Calculated properties

* cubic Laves phase NbCo₂: LDA (VWN) calculated band gap 0.00 eV [experiment: band gap = 0 eV (MgCu2 type, a metal, no gap)]
* ZrN (#194), +2.25% biaxial strain in the (10-10) plane, other dimensions held: revPBE calculated band gap 0.00 eV [experiment: unstrained ZrN (NaCl type, Fm-3m): band gap = 0 eV (a metal, no gap)]
* Sr2PbSnF8 (P4mm): HSE06@PBE calculated band gap 4.26 eV
* ordered Si₀.₅Ge₀.₂₅Sn₀.₂₅ (#8), -3.6% uniaxial strain along [100], other dimensions held: DFT-PBE calculated band gap 0.00 eV
* monoclinic K₂SnBr₆, -1.5% biaxial strain in the (001) plane: HSE06@PBE calculated band gap 2.84 eV
* In4AlPAs4 (Cm): HSE06@PBE calculated band gap 0.78 eV
* Mg₄ZnCdO₆ (#6), +0.5% biaxial strain in the (001) plane: DFT-PBE calculated band gap 2.49 eV
* Mn₆GaBi (#187), -0.8% uniaxial strain along [0001]: DFT-PBE calculated band gap 0.00 eV
* PbSi₄C₄Sn (#160): rev-vdW-DF2 calculated band gap 0.00 eV
* Ni4AuCuSn2 (Amm2), -0.5% uniaxial strain along [100]: DFT-PBE calculated band gap 0.00 eV
* YAlO₃ (#155), at 8 GPa: DFT-HSE06 calculated band gap 6.03 eV
* ordered Sc₀.₅In₀.₅N (#166), +3% uniaxial strain along [1-100]: HSE06+D3(BJ) calculated band gap 2.86 eV
* InAlO₃ (#155), +2.25% uniaxial strain along [1-100]: HSE06@PBE calculated band gap 4.02 eV
* NiRu (#166), on the lattice of NiCu: DFT-PBEsol calculated band gap 0.00 eV
* ZnSnO₃ (#155): DFT (LDA) calculated band gap 1.13 eV [experiment: ZnSnO3 (R-3): optical gap = 3.7 eV (at an unstated temperature, by optical absorption)]
* InAl₂Sb₃ (#156), +0.5% uniaxial strain along [0001]: GW (G0W0@PBE) (remark: doubtful: the step to a band edge, which was taken from another method's bands, may not hold here) calculated band gap 1.15 eV
* α-ZrSi, -2.4% biaxial strain in the (001) plane: DFT-r2SCAN calculated band gap 0.00 eV [experiment: unstrained ZrSi (B27, Pnma): band gap = 0 eV (metallic, no gap)]
* Sc₂In₃AlN₆ (#6): DFT-HSE06 calculated band gap 2.85 eV
* Cd₇SSe₂Te₄ (#8): DFT-PBEsol calculated band gap 0.24 eV
* Ti₂VCN₂ (#164): DFT-r2SCAN (remark: doubtful) calculated band gap 0.00 eV
* CdAs₂O₆ (#162), +3% biaxial strain in the (0001) plane, other dimensions held: DFT-PBEsol calculated band gap 1.45 eV
* Sc3In2AlN6 (P3m1): DFT-PBEsol calculated band gap 0.59 eV
* Pb₃ZrTi₂O₉ (#25): HSE03 calculated band gap 3.28 eV
* BaPbPI (#25), at 0.5 GPa: DFT (LDA) calculated band gap 0.00 eV
* Fe₂Co₃Pt₃ (#115), +1.6% biaxial strain in the (001) plane, other dimensions held: AM05 calculated band gap 0.00 eV
* WZ GaAs, at 0.5 GPa: GW (G0W0@PBE) calculated band gap 0.88 eV [experiment: GaAs (F-43m) at ambient pressure: band gap = 1.42 eV (298 K, direct)]
* K₂AgGaH₆ (#225), at 3 GPa: HSEsol calculated band gap 0.00 eV
* ordered Ge₀.₈₇₅Si₀.₁₂₅ (#156): HSE03 calculated band gap 0.39 eV
* Ni₂Al₅ (#139), +2.4% uniaxial strain along [110], other dimensions held: DFT-PBE calculated band gap 0.00 eV
* Sb₃AsSe₃ (#160): DFT (LDA) calculated band gap 0.72 eV
* MgS (P63mc), +2% biaxial strain in the (0001) plane, other dimensions held: B3LYP calculated band gap 4.72 eV
* MnZn₃ (#194), +2% uniaxial strain along [1-100], other dimensions held: DFT-PBEsol calculated band gap 0.00 eV